DFT results

crystal, symmetry, case, functional, remark, result, measured
La2FeAlO6, R-3, "biaxial ε_∥ = -3%, (0001) plane", vdW-DF-cx, -, net magnetization 0.1 μB/atom, -
ordered Hg0.75Zn0.25Te, P-4m2, "biaxial ε_∥ = -1.2%, (001) plane", Stillinger-Weber (force field), -, volume per atom 32 Å³ per atom, -
FeCoPt2, I-4m2, on the lattice of FeCoNi2, PBE, -, ω_p ∥ c 5.867 eV; ⟨ρλ⟩ (orientational average) 6.199 10⁻¹⁶ Ω m²; resistivity–mean free path product in the basal plane 6.662 10⁻¹⁶ Ω m²; c-axis resistivity–mean free path product 5.441 10⁻¹⁶ Ω m², -
Co4B3, C2/c, -, PBE, -, average DOS within approximately ±0.4 eV of the Fermi level 0.915 states/eV per atom, -
delta′-dititanium nitride, I41/amd, "biaxial ε_∥ = -1.5%, (001) plane", r²SCAN, -, volume per atom 12 Å³ per atom, unstrained Ti2N (I41/amd): volume 12.58 Å³/atom (diffraction)
InBNSb, Cm, -, PET-MAD-S 1.6 (machine-learned potential), doubtful: it includes the strain energy of another functional's geometry, heat of formation 0.2 eV/atom, -
MnCoW2O8, P2, -, CHGNet 0.3.0 (machine-learned potential), -, softest optical mode frequency at q = 0 (negative if unstable) 75.07 cm⁻¹, -
MgCdSe2, R3m, at 4.5 GPa, PBEsol, -, volume per atom 25 Å³ per atom, -
Ti2Si3C5, R3m, -, SevenNet-l3i5+D3(BJ) (machine-learned potential), -, heat of formation -0.2 eV/atom, -
Li2ZrTeO6, R3, +1.6% biaxial strain in the (0001) plane, SevenNet-0 (machine-learned potential), -, volume per atom 11 Å³ per atom, unstrained Li2ZrTeO6 (R3): volume 10.69 Å³/atom (diffraction)
ordered Ga0.25Al0.75P0.5Sb0.5, R3m, -, SevenNet-l3i5 (machine-learned potential), -, heat of formation -0.3 eV/atom, -
ordered MoS1.5Se0.5, -, "freestanding sheet, uniaxially strained by -0.75% along a shortest lattice vector", PBE, doubtful, ionisation energy 5.5 eV, -